Computed values

[r²SCAN] NaBiS2 [C2/c]: volume per atom = 24.1 Å^3/atom
[r2SCAN+U] Li2 Mn1 O6 Si2 [No. 43]: net spin moment = 0.00 μB per atom
[Boltzmann equation in the hybrid HSE06] Ag1 Cu1 Li4 Sb2 [No. 115], temperature: 300: mean phonon thermal conductivity at 300 K from Boltzmann transport with the HSE06 hybrid functional = 1.75 W/m·K, smallest eigenvalue of κ_lat (HSE06, phonon BTE, T = 300 K) = 1.73 W/m·K, κL anisotropy (max/min) at 300 K from the HSE06 phonon BTE = 1.02, mean relative phonon linewidth at 300 K (HSE06) = 6.3 %, fractional contribution of the wave-like channel to κph at T = 300 K (BTE, HSE06 force constants) = 14.52 %
[r²SCAN] B6 Cd1 O13 Zn3(11-20) surface [No. 160] (remark: may be polar): surface energy σ = 1.52 J/m^2
[HSE06, on the structure from r2SCAN] K2 O5 Ti2 [No. 12]: ε∞ (HSE06) = 3.16
[r2SCAN+U] Ca4 Cr1 O12 V3 [No. 88]: density = 3.71 g/cc, formation energy with respect to competing phases = 0 meV/atom, total DOS at the Fermi energy = 0.27 per eV per atom
[r²SCAN] Mg2 O8 Si3 [No. 12]: E_f = -2.93 eV/atom
[ensemble Monte Carlo (on r2SCAN's valleys corrected by HSE06)] ordered In0.5Al0.5P [No. 122]: electron velocity roll-off from the peak field Ep to 2E_p = 8 %, peak electron drift velocity = 1.19 10⁷ cm/s, field E at which electron vd reaches 90% of v_max = 34 kV/cm, MC-simulated electron mobility μn along the applied field = 630 cm²/Vs, electron ⟨E⟩ at 100 kV/cm = 0.229 eV, average electron velocity over the first 50 nm at 100 kV/cm = 1.42 10⁷ cm/s
[r²SCAN] Co3 Pt1 [No. 59]: E_f = -0.09 eV/atom
[r²SCAN] norbergite-type Al3BO6: E_f = -3.13 eV/atom
[r²SCAN] Ba2 O8 Pd1 V2 [No. 12]: volume per atom = 17.5 Å^3/atom
[HSE06+D3] Cl2 Hg1 [No. 194]: calculated direct gap Eg^dir = 4.14 eV, density = 4.17 g/cc, formation energy with respect to competing phases = 230 meV/atom; vs experiment: Cl2 Hg1 (Pnma): optical gap 4.45 eV (300 K, optical absorption edge), density 5.42 g/cm³ (293 K)
[HSE06] Ba2 Cu1 O6 Te1 [No. 36], temperature: 300 (remark: without scattering by spins): HSE06 BTE lattice thermal conductivity κL in the best-conducting direction at 300 K = 2.30 W/m·K, mean phonon thermal conductivity κph at 300 K for isotopically pure material (Boltzmann transport, HSE06) = 1.87 W/m·K, κ_lat (a axis, 300 K, HSE06 BTE) = 2.30 W/m·K, lattice thermal conductivity κb at 300 K from HSE06 BTE calculations = 1.46 W/m·K, κL along c at 300 K (HSE06, phonon BTE) = 1.84 W/m·K
[r²SCAN] Fe1 Hf5 O1 Os2 [No. 123]: volume per atom = 16.0 Å^3/atom
[anisotropic Eliashberg theory in PBEsol] CaAl3 [R-3m]: Tc obtained by solving the anisotropic Eliashberg equations = 1.0 K
[r²SCAN] N3 Sc4 [No. 12]: density = 3.97 g/cc, formation energy with respect to competing phases = 12 meV/atom, cohesive energy Ec = 6.23 eV/atom, total DOS at the Fermi energy = 0.31 per eV per atom